DFT results

Crystal, Symmetry, Functional, Remark, Result, observed
rhombohedral TiCu, R-3m, EAM (force field), doubtful: it relaxed to a cell whose proportions differ from the given one's by over 8%, elastic stiffness coefficient c44 32.58 GPa, -
tetragonal HfO2, P4_2/nmc, PET-OMat-S (machine-learned potential), -, elastic stiffness coefficient c44 12.72 GPa; Poisson's ratio from the Hill-averaged bulk and shear moduli 0.359, HfO2 (phase not stated): Poisson's ratio = 0.2
tetragonal RbBr2F, P4/mmm, DFT-PBEsol, -, elastic stiffness coefficient c44 -0.18 GPa, -
trigonal Cd6S4SeTe, P3m1, PET-OMat-S (machine-learned potential), -, elastic stiffness coefficient c44 13.70 GPa, -
hexagonal ScY2AlO6, P-6m2, MACE-MPA-0+D3(BJ) (machine-learned potential), -, elastic stiffness coefficient c44 97.76 GPa; Poisson's ratio from the Hill-averaged bulk and shear moduli 0.311; polycrystalline longitudinal elastic wave velocity vl 7.407 km/s; transverse elastic wave velocity in the polycrystal 3.877 km/s; Debye temperature from elastic constants 552.9 K, -
InN, -, GFN1-xTB (tight binding), -, elastic stiffness coefficient c44 22.83 GPa; Poisson's ratio from the Hill-averaged bulk and shear moduli 0.335; Vickers hardness (empirical model) 4.308 GPa; polycrystalline longitudinal elastic wave velocity vl 4.325 km/s; transverse elastic wave velocity in the polycrystal 2.155 km/s; Debye temperature from elastic constants 277.8 K, "Vickers hardness = 11.2 GPa, Debye temperature = 660 K (298 K); InN (P63mc): C44 = 55 GPa (film, grazing-incidence inelastic x-ray scattering)"
rhombohedral Li2VNbO6, R3, PET-OMat-S (machine-learned potential), -, elastic stiffness coefficient c44 28.48 GPa; Poisson's ratio from the Hill-averaged bulk and shear moduli 0.325; polycrystalline longitudinal elastic wave velocity vl 6.099 km/s; transverse elastic wave velocity in the polycrystal 3.104 km/s; Debye temperature from elastic constants 474.1 K, -
trigonal Ga3As2Sb, P3m1, PET-OMat-S (machine-learned potential), -, elastic stiffness coefficient c44 29.98 GPa, -